Simulation summary

Compound, Symmetry, Case, experimental value, Method, Remark, Result
MgCdGe2Bi4, "I-4, #82", -, -, PET-OMat-S (machine-learned potential), -, elastic tensor component C44 13.66 GPa; highest Gamma-point phonon wavenumber of the calculated cell 213.4 1/cm; Poisson's ratio ν_H in the Hill approximation 0.354; polycrystalline longitudinal elastic wave velocity v_l 2.730 km s⁻¹; polycrystalline transverse sound velocity 1.298 km s⁻¹; Debye temperature (elastic) 131.4 K
AgZn2InSe4, I-42m, -, -, PET-MAD-S 1.6 (machine-learned potential), -, elastic tensor component C44 27.59 GPa; Poisson's ratio ν_H in the Hill approximation 0.338; polycrystalline longitudinal elastic wave velocity v_l 3.835 km s⁻¹; polycrystalline transverse sound velocity 1.899 km s⁻¹; Debye temperature (elastic) 216.4 K
Y2ZnIn, P4/mmm, -, -, MACE-MPA-0 (machine-learned potential), -, elastic tensor component C44 40.39 GPa; Poisson's ratio ν_H in the Hill approximation 0.290; polycrystalline longitudinal elastic wave velocity v_l 4.011 km s⁻¹; polycrystalline transverse sound velocity 2.182 km s⁻¹; Debye temperature (elastic) 248.3 K
Ga6P2AsSb3, "P3m1, #156", -, -, DFT (PBEsol), -, elastic tensor component C44 32.55 GPa; Poisson's ratio ν_H in the Hill approximation 0.249; Vickers hardness (empirical model) 5.621 GPa; polycrystalline longitudinal elastic wave velocity v_l 4.643 km s⁻¹; polycrystalline transverse sound velocity 2.684 km s⁻¹; Debye temperature (elastic) 304.8 K
Cd5Se4Te, "R-3m, #166", -, -, PET-MAD-S 1.6 (machine-learned potential), -, elastic tensor component C44 31.44 GPa; Poisson's ratio ν_H in the Hill approximation 0.295; polycrystalline longitudinal elastic wave velocity v_l 3.767 km s⁻¹; polycrystalline transverse sound velocity 2.031 km s⁻¹; Debye temperature (elastic) 234.2 K
Tl2TeS4, "I4/m, #87", -, -, DFT (PBEsol), -, elastic tensor component C44 3.69 GPa; highest Gamma-point phonon wavenumber of the calculated cell 311.4 1/cm; Poisson's ratio ν_H in the Hill approximation 0.254; polycrystalline longitudinal elastic wave velocity v_l 2.251 km s⁻¹; polycrystalline transverse sound velocity 1.292 km s⁻¹; Debye temperature (elastic) 143.2 K
L21 Rh2CuSn, -, -, -, r2SCAN meta-GGA, -, elastic tensor component C44 108.8 GPa; Poisson's ratio ν_H in the Hill approximation 0.337; polycrystalline longitudinal elastic wave velocity v_l 5.189 km s⁻¹; polycrystalline transverse sound velocity 2.572 km s⁻¹; Debye temperature (elastic) 351.4 K
WC-type NbN, P-6m2, at 7.5 GPa, "NbN (hexagonal epsilon-NbN, P63/mmc) at ambient pressure: Poisson's ratio = 0.272 (ceramic, 300 K, ultrasonic interferometry), longitudinal speed of sound = 8.77 km/s (ceramic, 300 K, ultrasonic interferometry), transverse speed of sound = 4.91 km/s (ceramic, 300 K, ultrasonic interferometry); NbN (phase not stated) at ambient pressure: Debye temperature = 309 K", PET-OMAD-S (machine-learned potential), -, elastic tensor component C44 201.6 GPa; Poisson's ratio ν_H in the Hill approximation 0.248; polycrystalline longitudinal elastic wave velocity v_l 8.368 km s⁻¹; polycrystalline transverse sound velocity 4.847 km s⁻¹; Debye temperature (elastic) 733.5 K
GaSbNP, "P3m1, #156", -, -, HISS, -, elastic tensor component C44 23.61 GPa; Poisson's ratio ν_H in the Hill approximation 0.304; polycrystalline longitudinal elastic wave velocity v_l 4.691 km s⁻¹; polycrystalline transverse sound velocity 2.487 km s⁻¹; Debye temperature (elastic) 312.9 K
Hf2V2C3, "I4/mmm, #139", -, -, SevenNet-0 (machine-learned potential), -, elastic tensor component C44 79.23 GPa; Poisson's ratio ν_H in the Hill approximation 0.278; polycrystalline longitudinal elastic wave velocity v_l 5.912 km s⁻¹; polycrystalline transverse sound velocity 3.279 km s⁻¹; Debye temperature (elastic) 472.5 K
Na2GaAlO4, "I-4, #82", -, -, MACE-MPA-0 (machine-learned potential), -, elastic tensor component C44 59.12 GPa; Poisson's ratio ν_H in the Hill approximation 0.291; polycrystalline longitudinal elastic wave velocity v_l 6.101 km s⁻¹; polycrystalline transverse sound velocity 3.313 km s⁻¹; Debye temperature (elastic) 465.9 K
Cs2MoF5, "P4/mmm, #123", -, -, DFT (PBEsol), not the ground state, elastic tensor component C44 8.07 GPa; largest on-site spin moment 1.865 μB; Poisson's ratio ν_H in the Hill approximation 0.282; polycrystalline longitudinal elastic wave velocity v_l 3.013 km s⁻¹; polycrystalline transverse sound velocity 1.661 km s⁻¹; Debye temperature (elastic) 195.4 K
CuAg, "P-3m1, #164", -, -, EAM (force field), -, elastic tensor component C44 29.34 GPa; Poisson's ratio ν_H in the Hill approximation 0.370; polycrystalline longitudinal elastic wave velocity v_l 4.025 km s⁻¹; polycrystalline transverse sound velocity 1.829 km s⁻¹; Debye temperature (elastic) 249.5 K
BaSrZn2SiAl, "P3m1, #156", -, -, DFT (PBEsol), -, elastic tensor component C44 26.41 GPa; ρ × λ (directional average) 19.39 10⁻¹⁶ Ω m²; basal-plane resistivity scaling figure of merit (ρ_0λ) 13.80 10⁻¹⁶ Ω m²; Poisson's ratio ν_H in the Hill approximation 0.289; polycrystalline longitudinal elastic wave velocity v_l 4.066 km s⁻¹; polycrystalline transverse sound velocity 2.214 km s⁻¹
RbAgH3, I4/mmm, -, -, PET-OMat-S (machine-learned potential), -, elastic tensor component C44 13.30 GPa; Poisson's ratio ν_H in the Hill approximation 0.195; polycrystalline longitudinal elastic wave velocity v_l 2.506 km s⁻¹; polycrystalline transverse sound velocity 1.542 km s⁻¹; Debye temperature (elastic) 199.6 K
Pd5Au, P4/mmm, -, -, PET-OMat-S (machine-learned potential), -, elastic tensor component C44 60.36 GPa; Poisson's ratio ν_H in the Hill approximation 0.393; polycrystalline longitudinal elastic wave velocity v_l 3.997 km s⁻¹; polycrystalline transverse sound velocity 1.679 km s⁻¹; Debye temperature (elastic) 225.6 K
CaMgAl, "P-62m, #189", -, -, PET-OMat-S (machine-learned potential), -, elastic tensor component C44 37.25 GPa; Poisson's ratio ν_H in the Hill approximation 0.314; polycrystalline longitudinal elastic wave velocity v_l 5.345 km s⁻¹; polycrystalline transverse sound velocity 2.785 km s⁻¹; Debye temperature (elastic) 314.1 K
AgIn2AsS2, I-4m2, -, -, DFT-LDA, -, elastic tensor component C44 24.06 GPa; Poisson's ratio ν_H in the Hill approximation 0.371; polycrystalline longitudinal elastic wave velocity v_l 4.189 km s⁻¹; polycrystalline transverse sound velocity 1.895 km s⁻¹; Debye temperature (elastic) 218.2 K
LiGaTe2, R-3m, -, -, PET-MAD-S 1.6 (machine-learned potential), -, elastic tensor component C44 25.22 GPa; Poisson's ratio ν_H in the Hill approximation 0.263; polycrystalline longitudinal elastic wave velocity v_l 3.359 km s⁻¹; polycrystalline transverse sound velocity 1.906 km s⁻¹; Debye temperature (elastic) 216.8 K
Y2InS, R-3m, -, -, PET-OMat-S (machine-learned potential), -, elastic tensor component C44 51.00 GPa; Poisson's ratio ν_H in the Hill approximation 0.282; polycrystalline longitudinal elastic wave velocity v_l 4.513 km s⁻¹; polycrystalline transverse sound velocity 2.486 km s⁻¹; Debye temperature (elastic) 281.5 K
HfTaIr4Zn2, P4/mmm, -, -, PET-OMat-S (machine-learned potential), -, elastic tensor component C44 107.3 GPa; Poisson's ratio ν_H in the Hill approximation 0.335; polycrystalline longitudinal elastic wave velocity v_l 4.411 km s⁻¹; polycrystalline transverse sound velocity 2.197 km s⁻¹; Debye temperature (elastic) 294.5 K
Li2MgZnBi2, "P-4m2, #115", -, -, PET-OMat-S (machine-learned potential), -, elastic tensor component C44 22.84 GPa; Poisson's ratio ν_H in the Hill approximation 0.236; polycrystalline longitudinal elastic wave velocity v_l 3.208 km s⁻¹; polycrystalline transverse sound velocity 1.886 km s⁻¹; Debye temperature (elastic) 211.6 K
BaSrSe2O8, "P-3m1, #164", -, -, DFT (PBEsol), -, elastic tensor component C44 21.25 GPa; highest Gamma-point phonon wavenumber of the calculated cell 894.1 1/cm; Poisson's ratio ν_H in the Hill approximation 0.351; polycrystalline longitudinal elastic wave velocity v_l 4.222 km s⁻¹; polycrystalline transverse sound velocity 2.023 km s⁻¹; Debye temperature (elastic) 256.6 K
Ag2AlGaS4, "I-4, #82", -, -, PET-OMAD-S (machine-learned potential), -, elastic tensor component C44 21.89 GPa; Poisson's ratio ν_H in the Hill approximation 0.373; polycrystalline longitudinal elastic wave velocity v_l 4.669 km s⁻¹; polycrystalline transverse sound velocity 2.100 km s⁻¹; Debye temperature (elastic) 256.3 K